Simulation summary

Co2Pt2Ni3 [C2/m] by PBEsol+DMFT → largest paramagnetic-state d-shell local moment at long times 1.179 Bohr magnetons, maximum instantaneous local moment of a d shell 1.750 Bohr magnetons, QP mass enhancement 2.390
Sc₂C (discandium carbide) [P3̄m1], (101̄0) surface, film thickness 5.7 Å by MS-PBEl → density of states N(E) averaged over approximately EF ± 0.2 eV 1.149 states/eV per atom
RuPt₂CuAl₂ [P4̄m2], neutral Cu interstitial (Cuᵢ), 24-site supercell, all Δμ = 0 relative to the elemental phases by PET-MAD-S 1.6 (machine-learned potential) (remark: doubtful: the cells may differ in a second way, such as a distortion that only some of them made, so their differences needn't come from the stated change) → formation enthalpy -1.2 eV
Ge₅S₂Se₂Te [Cm] by HSE06 hybrid DFT → calculated largest Eg near the Fermi energy 0.411 eV, calculated gap between the highest occupied and lowest unoccupied levels 0.411 eV
SrAgBi [R-3m], (11-20) surface, 5.0 Å film by DFT (PBEsol) → electron work function 3.4 eV
Al2AsSb [Pmc21], (010) surface, 14.4 Å film by DFT-LDA → ionisation energy 5.0 eV
(1 1 0) AgSnSb surface [F4̄3m], film thickness 4.8 Å by LAK (remark: doubtful) → electron work function 4.4 eV
WRhPtNi [I4̄m2], neutral Ni antisite on the W site (Ni_W), 32-site supercell, all Δμ = 0 relative to the elemental phases by MS-B86bl (remark: doubtful: it includes the strain energy of another functional's geometry) → formation enthalpy 1.0 eV
delafossite silver aluminum oxide [R3̄m] by HSE06 hybrid DFT → calculated largest Eg near the Fermi energy 2.828 eV, calculated gap between the highest occupied and lowest unoccupied levels 2.828 eV; vs lab value: optical gap = 3.6 eV (powder, diffuse reflectance)
Cu8Ni4InSn3 [I4mm] by r2SCAN meta-GGA → average volume per atom 13 Å^3/atom
(1 1 0) Zr₅In₃ surface [Fmmm], film thickness 7.6 Å by DFT (PBEsol) → density of states N(E) averaged over approximately EF ± 0.2 eV 1.276 states/eV per atom
purple plague (AuAl2) [Fm-3m], Cu substituting for Al, 1 in 32 by PET-MAD-S 1.6 (machine-learned potential) → ΔE_sub 1.1 eV
TiPd₂Zn [I4/mmm] by r2SCAN+D3(BJ) → enthalpy of formation -0.7 eV/atom
TiPdAu2 [Pmmn], (100) surface, 7.0 Å film by r2SCAN meta-GGA → nearest-neighbor distance averaged over all atoms 2.694 Å, distance between the top and bottom atomic planes of the slab 4.882 Å, smallest interatomic separation 2.608 Å
(1 0 0) Y₂Cu₂O₅ surface [C2/m], film thickness 17.2 Å by r2SCAN+D3(BJ) → density of states N(E) averaged over approximately EF ± 0.2 eV 0.289 states/eV per atom
Ta₃Ru₄Al [P4/mmm], Ge substituting for Al (Ge_Al), site fraction 1/4 by AM05 → density of states N(E) averaged over approximately EF ± 0.4 eV 0.586 states/eV per atom